Calculated properties

Compound & Symmetry & Case & experiment & Theory & Remark & Result \\
\hline
Fe2Ni3 & C2/m & - & - & r2SCAN meta-GGA & - & bulk modulus 199 GPa \\
Cu$_2$ZnSnSe$_4$ & I$\bar{4}$2m, no. 121 & Bi$_{Se}$ center, 1 in 16 & - & SG4 & - & computed gap between filled and empty levels 0.000 eV \\
NbWSi$_3$C$_5$ & P3m1, no. 156 & neutral V$_{C}$ center (site 3 of 5), 40-atom cell & - & DFT (PBEsol) & - & density of states within about 0.4 eV of the Fermi level 0.333 states/eV per atom \\
SiTe$_2$ & C2/c, no. 15 & Nb$_{Si}$ center, 1 in 12 & - & r2SCAN+D3(BJ) & - & net spin moment of the cell 1 μB; largest spin moment on one atom 0.760 μB \\
Ba$_3$Zn$_4$Ga$_2$ & C2/m, no. 12 & Ge$_{Ga}$ center, 16.7% Ge & - & r2SCAN meta-GGA & - & density of states within about 0.4 eV of the Fermi level 0.785 states/eV per atom \\
Ga$_3$Al$_2$B$_3$P$_8$ & P222, no. 16 & neutral B$_{Al}$ center, 32-atom cell, from the pure elements & - & MACE-MPA-0 (machine-learned potential) & - & formation energy 1.03 eV \\
SrMg$_2$InSn & I4mm, no. 107 & Na$_{Sr}$ center, 1 in 9 & - & TM & doubtful: it includes the strain energy of another functional's geometry & substitution energy 1.56 eV \\
Zr$_6$NO$_2$ (001) surface & Pnnm, no. 58 & 19.4 Å film & - & r2SCAN meta-GGA & - & mean distance to the nearest neighbour 2.239 Å; distance between the film's outermost nuclei 17.84 Å; shortest distance between two atoms 2.117 Å \\
PdNi$_2$InSb (11$\bar{2}$0) surface & P3m1, no. 156 & 8.4 Å film & - & v2-sregTM & - & density of states within about 0.2 eV of the Fermi level 0.608 states/eV per atom \\
V$_5$Pd$_7$ (100) surface & C2/m, no. 12 & 4.1 Å film & - & DFT (PBEsol) & doubtful & work function 4.64 eV \\
Bi$_2$AsS$_2$ & C2/m, no. 12 & - & - & HSE06 hybrid DFT & - & computed smallest direct gap 0.780 eV \\
MgScPd$_4$Ga$_2$ (10$\bar{1}$0) surface & R$\bar{3}$m, no. 166 & 6.4 Å film & - & SevenNet-0 (machine-learned potential) & - & surface energy 1.11 J/m2 \\
Hf4SbAs2P & P-6m2 & (11-20) surface, 3.8 Å film & - & r2SCAN meta-GGA & - & surface energy 1.00 J/m2 \\
ordered AgGaS$_{0.5}$Se$_{1.5}$ (100) surface & C2, no. 5 & 16.3 Å film & - & rev-vdW-DF2 & doubtful: it includes the strain energy of another functional's geometry & surface energy 0.73 J/m2 \\
BaGa$_2$O$_4$ & Ama2, no. 40 & - & - & HSE06 hybrid DFT & - & computed widest gap near the Fermi level 4.827 eV; computed gap between filled and empty levels 4.827 eV \\
HfAu$_6$In & C2/m, no. 12 & neutral Au$_{In}$ center, 32-atom cell, from the pure elements & - & r2SCAN meta-GGA & - & formation energy 0.60 eV \\
V16CdIr15 & I4/mmm & - & - & DFT (PBEsol) & - & density of states within about 0.4 eV of the Fermi level 0.960 states/eV per atom \\
Au$_2$In$_2$SnSb & P$\bar{4}$m2, no. 115 & Bi$_{Sb}$ center, 1 in 4 & - & optB88-vdW & - & density of states within about 0.4 eV of the Fermi level 0.423 states/eV per atom \\
ScZr$_2$Au$_6$ (100) surface & C2/m, no. 12 & 6.5 Å film & - & HSE12s & doubtful: it includes the strain energy of another functional's geometry & surface energy 1.86 J/m2 \\
MgNi$_2$P$_2$ & I4/mmm, no. 139 & Fe$_{Ni}$ center, 1 in 10 & - & r2SCAN meta-GGA & - & substitution energy 0.57 eV \\
Co$_2$PtNi$_4$ (100) surface & Imm2, no. 44 & 3.8 Å film & - & r2SCAN meta-GGA & - & work function 4.50 eV \\
GaAl$_5$N$_5$P & Cm, no. 8 & neutral V$_{N}$ center (site 5 of 5), 36-atom cell & - & r2SCAN meta-GGA & doubtful: two programs disagree under PBEsol & net spin moment of the cell 0.999 μB \\
Na$_2$AuCoO$_4$ & Amm2, no. 38 & - & - & r2SCAN+rVV10 & not the ground state & formation energy -1.17 eV/atom \\
ordered Zn$_{0.75}$Cd$_{0.25}$O$_2$ & R$\bar{3}$, no. 148 & - & - & PBEsol+U & doubtful: it includes the strain energy of another functional's geometry & energy of mixing from ZnO2 and CdO2 in the Pa-3 structure 20.61 meV/atom \\
CaHe2ZrF6 & Fm-3m & neutral Zr vacancy, 40-atom cell & - & r2SCAN+D3(BJ)-ATM & doubtful: the cell's symmetry or starting geometry may have kept it from a lower structure & largest spin moment on one atom 0.669 μB \\
V$_3$S$_5$ & P1, no. 1 & neutral Vac$_{S}$ center (site 2 of 10), 32-atom cell & - & r2SCAN meta-GGA & doubtful & net spin moment of the cell 8.003 μB; largest spin moment on one atom 2.114 μB \\
In$_2$AlAs$_2$Sb (100) surface & I$\bar{4}$m2, no. 119 & 10.8 Å film & - & r2SCAN+SOC & - & electron affinity 4.07 eV \\
Cs$_2$BaCd$_2$O$_4$ & C2/m, no. 12 & - & - & DFT (PBEsol) & - & elastic Debye temperature 213.5 K \\
1T-Li$_2$NiO$_2$ & - & - & Li2NiO2 (Immm): volume 9.39 Å³/atom (diffraction) & PBEsol+U & - & volume 8.4 Å³/atom \\
CdI2-type HfSe$_2$ & - & Pb$_{Hf}$ center, 1 in 9 & - & r2SCAN+rVV10 & - & lattice constant a 3.788 Å; lattice constant c 6.160 Å; mean distance from the doped site to its 6 nearest neighbours 2.831 Å; change in volume per atom 0.255 % \\
ordered Hf$_{0.5}$Zr$_{0.5}$S$_{0.5}$Se$_{1.5}$ & - & nanosheet & - & r2SCAN-L & - & electron affinity 4.98 eV \\
ordered AgTe$_{0.5}$S$_{0.5}$ & Cmc2$_1$, no. 36 & - & - & DFT (PBEsol) & - & lowest optical phonon at the zone centre (negative if imaginary) 27.96 cm⁻¹ \\